{"formula": "In3AlO6", "sg": "Ia-3", "xc": "HSE", "theoretical electronic band gap [eV]": 3.1}
{"formula": "V3AlC2", "sg": "P63/mmc", "xc": "HSE", "theoretical electronic band gap [eV]": 0.0}
{"formula": "Zn3SeS2", "sg": "P3m1", "xc": "r²SCAN", "theoretical electronic band gap [eV]": 2.1}
{"formula": "Na2Zn3SnAs4", "sg": "Cm", "xc": "HSE", "theoretical electronic band gap [eV]": 0.3}
{"formula": "MgFeGaO4", "sg": "Imma", "xc": "HSE", "theoretical electronic band gap [eV]": 3.6}
{"formula": "CeMgNi4", "sg": "F-43m", "xc": "r²SCAN", "theoretical electronic band gap [eV]": 0.0}
{"formula": "Y2Mn2O7", "sg": "Fd-3m", "xc": "HSE", "theoretical electronic band gap [eV]": 2.8}
{"formula": "enargite Cu3AsS4", "xc": "HSE", "theoretical electronic band gap [eV]": 0.9, "measured": "band gap = 1.28 eV (enargite)"}
{"formula": "Cd2AuAlSe4", "sg": "I-42m", "xc": "r2SCAN+rVV10", "theoretical electronic band gap [eV]": 0.7}
{"formula": "zincospiroffite (Zn2Te3O8)", "xc": "HSE", "theoretical electronic band gap [eV]": 4.7, "measured": "band gap = 3.75 eV (single crystal, optical absorption)"}
{"formula": "Ge3Si", "sg": "P-4m2", "xc": "HSE", "theoretical electronic band gap [eV]": 0.9}
{"formula": "CrNi6Sn", "sg": "P-6m2", "xc": "r²SCAN", "theoretical electronic band gap [eV]": 0.0}
{"formula": "Ga3O3N", "sg": "R-3m", "case": "start: r²SCAN", "xc": "GW (G0W0@r2SCAN)", "theoretical electronic band gap [eV]": 3.9}
{"formula": "Cu2BeSiTe4", "sg": "I-4", "xc": "HSE06 with spin-orbit coupling", "theoretical electronic band gap [eV]": 1.1}
{"formula": "Nb2Se9", "sg": "P-1", "xc": "DD-RSH-CAM with spin-orbit coupling", "theoretical electronic band gap [eV]": 1.6}
{"formula": "C6ON4", "sg": "P21/c", "xc": "HSE", "theoretical electronic band gap [eV]": 5.8}
{"formula": "BaAl4O7", "sg": "Pnma", "xc": "an optimally tuned hybrid with spin-orbit coupling", "theoretical electronic band gap [eV]": 7.8}
{"formula": "Ca3Al3N5", "sg": "P-1", "xc": "HSE", "theoretical electronic band gap [eV]": 3.9}
{"formula": "CrTaO4 (chromium tantalate)", "sg": "I41md", "xc": "HSE", "theoretical electronic band gap [eV]": 3.7, "measured": "CrTaO4 (alloy, P42/mnm): band gap = 2.82 eV (UV-vis diffuse reflectance)"}
{"formula": "Zr3N4 (zirconium(IV) nitride)", "sg": "Cmcm", "xc": "HSE", "theoretical electronic band gap [eV]": 0.7, "measured": "Zr3N4 (cubic Th3P4 type, I-43d): band gap = 1.6 eV (direct; spectroscopy combined with theory, soft X-ray spectroscopy)"}
{"formula": "Ca2Zn2Te", "sg": "P-6m2", "case": "no spin", "xc": "r²SCAN", "theoretical electronic band gap [eV]": 0.0}
{"formula": "Bi2MgO5", "sg": "Pbca", "xc": "HSE", "theoretical electronic band gap [eV]": 1.8}
{"formula": "Ge3As2Te6", "sg": "R-3m", "xc": "r²SCAN", "theoretical electronic band gap [eV]": 0.3}
{"formula": "NaCl-type yttrium monophosphide", "xc": "r2SCAN+rVV10", "theoretical electronic band gap [eV]": 0.0, "measured": "band gap = 1.0 eV"}